Simulation summary

tetragonal Cu4 Eu1 P3 [P4/mmm]; HSE06; volume 15.3 Å³/atom; vs measured: volume = 15.31 Å³/atom (293 K, diffraction)
orthorhombic Ba1 Bi1 Cu1 Te3 [Cmcm], keeping the BaYCuTe3 lattice; HSE06; theoretical Eg (direct) 1.703 eV; median photon energy of the optical transitions 3.815 eV
tetragonal Cu3 Sb1 Sn2 [P4/mmm]; AM05 (remark: doubtful); N(E) within ~0.2 eV of EF 0.401 states/eV per atom
CdHg3Se4 [R3m]; Stillinger-Weber (force field); bulk modulus B 52 GPa
MoNi5 [Cmmm]; EAM (force field); volume 11.5 Å³/atom
cubic Sb4 U3 [I-43d], (111)-plane biaxial strain: +0.8%; PBEsol; lattice parameter along the a axis 8.980 Å; ρ 11.02 g/cm³; mean nearest-neighbor separation 3.063 Å; shortest U nearest-neighbour distance 3.062 Å; maximum first-shell U–neighbour separation r_max 3.162 Å; εzz (z normal to the (111) plane) -0.717 %; vs measured: unstrained Sb4 U3 (I-43d): a = 9.112 Å (diffraction)
VAs [I41md]; r²SCAN; ρ 6.977 g/cm³; mean nearest-neighbor separation 2.483 Å; lattice parameter along the a axis 3.291 Å; lattice parameter c 11.06 Å; mean As-site bond distance (CN = 6) 2.493 Å; vs measured: VAs (Pnma): density = 6.28 g/cm³
tetragonal In5 Zn1 Zr4 [P4/mmm]; HSE06; E_form -0.28 eV/atom
LuCuSb2 [P4/nmm]; SevenNet-0 (machine-learned potential); E_form -0.52 eV/atom
monoclinic P1 S1 Se2 Y4 [P2/m]; TPSS; N(E) within ~0.2 eV of EF 0.367 states/eV per atom
triclinic Cu1 Ge1 Li1 Se3 [P1]; PET-OMat-S (machine-learned potential); volume 23.0 Å³/atom
orthorhombic Al1 Bi1 Ga2 N4 [Fmm2]; HSE06; theoretical band-gap energy 0.64 eV
tetragonal Ba2 Mg3 O2 Sb2 [I4/mmm], keeping the Ba2Mn3Sb2O2 lattice; PBEsol; mean nearest-neighbor separation 2.482 Å; average distance from the Mg site to its first coordination shell 2.646 Å
trigonal C2 Cd1 Ge3 [P3m1]; r²SCAN; ρ 5.805 g/cm³; mean nearest-neighbor separation 1.989 Å; lattice parameter along the a axis 3.510 Å; lattice parameter c 9.501 Å; mean Cd-site bond distance (CN = 3) 2.277 Å
Ge2SSe [P4/mmm]; LDA; bulk modulus B 73 GPa
triclinic Ba1 Cl5 I1 Li1 Y1 [P1]; PBEsol; volume 29.8 Å³/atom
monoclinic As5 B6 Sb1 [Cm], +2% (001) biaxial strain, out-of-plane dimension fixed; SCAN+rVV10; electron effective mass m* 0.29 m0
monoclinic N [P21]; rev-vdW-DF2; volume 20.6 Å³/atom
tetragonal Nb3 S2 [I4/mmm]; rVV10; E_form -0.80 eV/atom
NaInAsH [P63mc]; MACE-MPA-0 (machine-learned potential) (remark: without LO-TO splitting); highest-frequency Γ mode without LO–TO splitting 1335 1/cm
monoclinic La1 Pt1 Sn2 [P21/m]; SevenNet-0 (machine-learned potential); E_form -0.89 eV/atom
antifluorite K2O [Fm-3m]; LDA; Voigt–Reuss–Hill shear modulus 15.93 GPa; E_Hill 41.93 GPa; C11 77.04 GPa; C12 18.57 GPa; C44 10.35 GPa
EuFCl [P4/nmm], +2% uniaxial strain along [001], other dimensions held; PBEsol; mean nearest-neighbor separation 2.662 Å; shortest Cl nearest-neighbour distance 3.023 Å; maximum first-shell Cl–neighbour separation r_max 3.483 Å
monoclinic Ca2 Lu1 O6 Sb1 [C2/m]; mBJ; directionally averaged hole effective mass (harmonic mean) 2.215 m0